triclinic CoCsO2 in P-1
functional: r2SCAN+U
largest atomic moment: 2.71 μB
magnetisation: 0.00 T
lead of parallel spins over the best other order: -238.4 meV per magnetic atom
experimental value: CoCsO2 (Cmce): ordered moment = 2.628 μB (for Co, 300 K, neutron powder diffraction)

monoclinic CoLa2MnO6 in C2/m
functional: DFT (r2SCAN)
largest atomic moment: 2.66 μB
magnetisation: 0.60 T
lead of parallel spins over the best other order: 7 meV per magnetic atom
experimental value: CoLa2MnO6 (P21/c): saturation moment per atom = 0.568 μB (powder, 5 K, vibrating-sample magnetometry at 5 T)

cubic KO6SrTaTc in F-43m
functional: r2SCAN+rVV10
largest atomic moment: 1.56 μB
magnetisation: 0.00 T
lead of parallel spins over the best other order: -129.6 meV per magnetic atom

Ba2CrMoO6 in Fm-3m
functional: DFT (r2SCAN)
largest atomic moment: 2.26 μB
magnetisation: 0.18 T
size of the spin polarisation at Fermi level: 100 %
lead of parallel spins over the best other order: 128 meV per magnetic atom

cubic LaMn3Ni4O12 in Im-3
functional: DFT (r2SCAN)
remark: the magnetic order is undecided
largest atomic moment: 3.27 μB
magnetisation: 0.48 T
size of the spin polarisation at Fermi level: 100 %
lead of parallel spins over the best other order: -2 meV per magnetic atom

orthorhombic Ba4MnO8Ta in Cmmm
functional: r2SCAN+U
largest atomic moment: 3.39 μB
magnetisation: 0.00 T
lead of parallel spins over the best other order: -2 meV per magnetic atom

orthorhombic ISTi in Pmmn
functional: r2SCAN+rVV10
largest atomic moment: 0.50 μB
magnetisation: 0.00 T
size of the spin polarisation at Fermi level: 0.0 %
lead of parallel spins over the best other order: -8 meV per magnetic atom

monoclinic Br4S2Ti3 in Cm
functional: DFT (r2SCAN)
largest atomic moment: 1.02 μB